Task: estimate the r2SCAN+rVV10 result for AlB2N3 (space group Fmm2).
Answer: theoretical minimum direct band gap 4.165 eV

Q: What does r2SCAN+rVV10 give for YLuO3 (space group R32) (remark: doubtful: it includes the strain energy of another functional's geometry)?
A: The heat of formation is -3.92 eV atom⁻¹.

Q: What does MS2 give for rock-salt lanthanum monosulfide?
A: The C44 is 23.02 GPa, the isotropic Poisson ratio (VRH) is 0.291, the polycrystalline P-wave velocity is 5.027 km s⁻¹, the transverse sound velocity v_t of the polycrystalline aggregate is 2.729 km s⁻¹ and the Θ_D (elastic) is 309.4 K.
In experiments on it, the Debye temperature is 276 K (calorimetric, low-temperature specific heat).

Task: estimate the DFT (r2SCAN) result for Ti2NbCN2 (space group Amm2) ((100) plane strained biaxially by +1%, remaining dimensions unchanged).
Answer: density of states within about 0.4 eV of the Fermi energy 0.380 states/eV per atom, strain energy per atom 4.331 meV atom⁻¹ and average in-plane normal stress (+ tensile, − compressive) 7.127 GPa

Task: estimate the PBE+D3(BJ) result for GeSiSb2 (space group R3m).
Answer: mean atomic volume 31.3 A^3/atom

Q: What does DFT (PBE) give for Be2Cd2SeTe3 (space group R3m)?
A: The average electron effective mass is 0.13 m0.

Task: estimate the DFT (PBEsol) result for sodium hexafluorophosphate (NaPF6) (space group Fm-3m).
Answer: theoretical minimum direct band gap 7.306 eV

Task: estimate the hybrid DFT (HSE06) result for GeSi2O6 (space group C2).
Answer: theoretical energy band gap 6.74 eV

Q: What does hybrid DFT (HSE06) give for yttrium indium nitride (YInN2) (space group P-3m1)?
A: The theoretical minimum direct band gap is 2.018 eV.

Q: What does PBE+D3(BJ) give for W2S3Te (space group Pmc2_1) (uniaxial strain ∥ [100]: -1.2%) (remark: doubtful)?
A: The average electron effective mass is 0.57 m0.

Q: What does PW91 give for Si2CGe (space group Pm) (external pressure of 3 GPa)?
A: The density of states within about 0.2 eV of the Fermi energy is 0.064 states/eV per atom.

Task: estimate the PET-OMat-S (machine-learned potential) result for copper zinc tin sulfide (Cu2ZnSnS4) (space group I-4).
Answer: mean atomic volume 20.3 A^3/atom
Experimentally, it has a volume of 20.02 Å³/atom (293 K, diffraction).

Q: What does MACE-MPA-0 (machine-learned potential) give for iridium platinum silicide (IrPt3Si4) (space group Pm) ((001) plane strained biaxially by -2.25%, remaining dimensions unchanged)?
A: The strain energy per atom is 23.43 meV atom⁻¹ and the average in-plane normal stress (+ tensile, − compressive) is -11.90 GPa.

Task: estimate the PBE+D4 result for Sb2SSeI2 (space group Pmn21) (-2.4% uniaxial strain along [010]).
Answer: m_h* (harmonic average over directions) 0.956 m0

Task: estimate the DFT (PBEsol) result for the Ti-Ni-Ga compound TiNiGa (space group P-62m).
Answer: lattice constant a 6.705 Å, cell parameter along the c axis 3.105 Å, ρ 7.263 g/cm³ and mean nearest-neighbour distance 2.474 Å
Experiment gives it a = 6.798, c = 3.167 Å (diffraction).

Q: What does DFT (PBEsol) give for In5PAs2Sb2 (space group R3m)?
A: The mean atomic volume is 30.1 A^3/atom.